## Bi3SbO4Br4, sheet
r²SCAN results
remark: doubtful
electron affinity: 4.65 eV

## Bi3SbS2Te4 (Cm), (010) surface, 6.3 Å film
BLYP results
electron affinity: 3.94 eV

## GeSSe (No. 156), 2D sheet, 1-layer-thick film
HSE results
theoretical smallest direct gap: 1.435 eV

## rhombohedral elemental bismuth
GGA-PBEsol results
remark: doubtful
density of states within about 0.2 eV of the Fermi level: 0.045 states/eV per atom

## hexagonal niobium disilicide(0001) surface, film thickness 6.6 Å
r²SCAN results
remark: doubtful: it includes the strain energy of another functional's geometry
surface energy: 2.37 J/m2

## ordered W0.25Mo0.75Se0.5Te1.5 (No. 156)
HSE06@PBE results
theoretical widest gap near the Fermi level: 0.723 eV
theoretical gap between filled and empty levels: 0.723 eV

## Ga3AsSb2 (Imm2), (100) surface, 8.6 Å film
PBE+D3(BJ) results
electron affinity: 3.97 eV

## CoAg (P-6m2), (11-20) surface, 6.6 Å film
optB88-vdW results
density of states within about 0.2 eV of the Fermi level: 1.059 states/eV per atom
spin polarisation near the Fermi level: -76.95 %
largest spin moment on one atom: 1.725 μB

## GaInO3 (No. 148)
MACE-MPA-0 (machine-learned potential) results
volume: 11.5 Å³/atom
experimental value: GaInO3 (P63/mmc): volume 11.42 Å³/atom (diffraction)

## cobalt monophosphide (CoP), (001) surface slab, t ≈ 11 Å, outermost P atoms replaced with As
optB88-vdW results
density of states within about 0.2 eV of the Fermi level: 0.461 states/eV per atom

## Sb2Se2Te, Br_Te in a sheet, +1.5% in-plane biaxial strain, 1 in 7 substituted
GGA-PBE results
lattice constant a: 4.209 Å
height between the outermost atoms: 6.887 Å
mean distance from the doped site to its 3 nearest neighbours: 3.094 Å
change in area per atom: 0.000 %

## ordered Sn0.25Si0.75O2 (No. 71)
HSE results
theoretical widest gap near the Fermi level: 5.216 eV
theoretical gap between filled and empty levels: 5.216 eV